Computed values

Crystal, Space group, Method, Bulk modulus [GPa], experiment
body-centered cubic elemental barium, -, DFT (r2SCAN), 8, bulk modulus = 10.3 GPa (bcc)
monoclinic manganese(II) metasilicate (MnSiO3), No. 14, optB86b-vdW, 85, bulk modulus = 102 GPa (clinopyroxene P21/c)
hexagonal magnesium diboride, -, DFT (r2SCAN), 154, "bulk modulus = 143.9 GPa (ceramic, resonant ultrasound spectroscopy)"
orthorhombic neodymium scandium oxide (NdScO3), No. 62, SCAN, 176, -